S3SeW2, nanosheet, uniaxial ε = +1% along the shortest lattice translation by GGA-PBE => lattice constant a 3.250 angstrom, lattice parameter b 5.557 angstrom, avg. NN distance r_NN 2.437 angstrom, out-of-plane distance between the outermost atoms 3.293 angstrom, minimum first-shell coordination distance d_min of Se 2.544 angstrom, first-shell Se bond distance (max.) 2.549 angstrom
Zr2CoAg (space group Amm2), -0.5% biaxial strain in the (010) plane by GGA-PBE => lattice constant a 4.220 angstrom, lattice parameter b 3.349 angstrom, c-axis length 10.50 angstrom, mass per unit volume 7.818 g/cm3, avg. NN distance r_NN 2.646 angstrom, minimum first-shell coordination distance d_min of Ag 2.789 angstrom
ZnS (space group P63mc), +0.8% biaxial strain in the (0001) plane by r2SCAN meta-GGA => lattice constant a 3.840 angstrom, c-axis length 49.55 angstrom, mass per unit volume 4.091 g/cm3, avg. NN distance r_NN 2.336 angstrom, minimum first-shell coordination distance d_min of Zn 2.335 angstrom, first-shell Zn bond distance (max.) 2.346 angstrom [experimental value: unstrained ZnS (16-layer polytype, P63mc): a = 3.82, c = 50.08 Å (diffraction); unstrained ZnS (phase not stated): density 4.079 g/cm³ (300 K)]
trigonal Hf2SSe2Te (space group P3m1), under biaxial strain of -1.2% in the (0001) plane by PBE+D3(BJ) => lattice constant a 3.666 angstrom, c-axis length 12.40 angstrom, mass per unit volume 7.760 g/cm3, avg. NN distance r_NN 2.649 angstrom, minimum first-shell coordination distance d_min of Te 2.868 angstrom, first-shell Te bond distance (max.) 2.868 angstrom
monoclinic Al6GaInN8 (space group Pm) by GGA-PBEsol => lattice constant a 5.498 angstrom, lattice parameter b 3.165 angstrom, c-axis length 10.25 angstrom, mass per unit volume 4.268 g/cm3, avg. NN distance r_NN 1.906 angstrom, cell angle beta (conventional cell) 90.09 deg
rhombohedral CsNdTe2 (space group R-3m) by GGA-PBEsol (remark: not the ground state) => lattice constant a 4.594 angstrom, c-axis length 26.30 angstrom, mass per unit volume 5.517 g/cm3, avg. NN distance r_NN 3.306 angstrom [experimental value: a = 4.614, c = 26.539 Å (diffraction)]
SnGe4Si (space group Imm2), -2% biaxial strain in the (001) plane by GGA-PBEsol => lattice constant a 4.006 angstrom, lattice parameter b 4.022 angstrom, c-axis length 17.62 angstrom, mass per unit volume 5.117 g/cm3, avg. NN distance r_NN 2.459 angstrom, minimum first-shell coordination distance d_min of Si 2.420 angstrom
hexagonal Fe6Ge3LuSi3 (space group P-6m2), spin-unpolarized by GGA-PBEsol => lattice constant a 4.964 angstrom, c-axis length 7.647 angstrom, mass per unit volume 8.266 g/cm3, avg. NN distance r_NN 2.393 angstrom